Lattice constant a: theory against experiment

Ti2TlC MAX phase: expt.: 3.15 Å (MAX phase) | calculated: r²SCAN 3.164 Å
perovskite Ti3AlC: expt.: 4.16 Å (perovskite); 4.156 Å (powder) | calculated: r²SCAN 4.167 Å; GGA-PBEsol 4.141 Å; GGA-PBE 4.179 Å
Co3CdN (Pm-3m): expt.: 3.842 Å (powder XRD) | calculated: r²SCAN 3.82 Å; GGA-PBEsol 3.784 Å; GGA-PBE 3.845 Å
ScAu2 (I4/mmm): expt.: 3.508 Å (MoSi2 type) | calculated: PBE0 3.525 Å; HSE 3.529 Å; LDA 3.477 Å; GGA-PBE 3.567 Å; r²SCAN 3.542 Å
stannite Cu2CdGeSe4 (I-42m): expt.: 5.747 Å (α, stannite type); 5.748 Å (tetragonal stannite, diffraction) | calculated: GGA-PBEsol 5.739 Å; r²SCAN 5.777 Å; HSE 5.794 Å
GdPdTl (P-62m): expt.: 7.766 Å (diffraction) | calculated: GGA-PBEsol 7.706 Å
Tl2SnF6 (P-3m1): expt.: 6.09 Å (powder X-ray diffraction) | calculated: GGA-PBE 6.177 Å; GGA-PBEsol 6.01 Å
RbHgF3 (Pm-3m): expt.: 4.47 Å | calculated: GGA-PBE 4.626 Å
Bi3TeSe2 (P-3m1): expt.: 4.264 Å (telluronevskite) | calculated: PBE+D3(BJ) 4.293 Å
Fe13Ge3 (Pm-3m): expt.: 5.763 Å | calculated: r²SCAN 5.769 Å; GGA-PBEsol 5.627 Å
Sb8Te9 (R-3m): expt.: 4.274 Å (293 K, diffraction) | calculated: PBE+D3(BJ) 4.285 Å
Li2ZrF6 (P-31m): expt.: 4.97 Å; 4.98 Å (diffraction); 4.973 Å (hexagonal) | calculated: GGA-PBEsol 4.967 Å; HSE 4.988 Å; r²SCAN 4.951 Å; LDA 4.851 Å; PBE0 4.989 Å
half-Heusler LuPtBi (F-43m): expt.: 6.58 Å (half-Heusler (MgAgAs type), single crystal, X-ray diffraction) | calculated: GGA-PBE 6.676 Å; LDA 6.514 Å; PBE0 6.619 Å; revPBE+D3 6.566 Å; GGA-PBEsol 6.579 Å
almandine garnet Fe3Al2Si3O12: expt.: 11.526 Å (almandine); 11.52 Å (almandine); 11.525 Å (almandine garnet, synthetic, Fe3+-free); 11.528 Å (almandine, synthetic end member) | calculated: rVV10 11.66 Å; LAK 11.58 Å; r²SCAN 11.52 Å; HSE 11.53 Å; LDA 11.36 Å
B2 IrAl (Pm-3m): expt.: 2.988 Å (B2, Ir-rich, nominal 49 at.% Al, ingot alloy, XRD); 2.983 Å (powder); 2.987 Å (B2, Ir-rich, nominal 49 at.% Al, powder metallurgy alloy, XRD); 2.977 Å (B2) | calculated: PBE0 2.984 Å; GGA-PBEsol 2.991 Å; r²SCAN 2.994 Å; LDA 2.978 Å; GGA-PBE 3.016 Å
YbNi2P2 (I4/mmm): expt.: 3.833 Å | calculated: r²SCAN 3.834 Å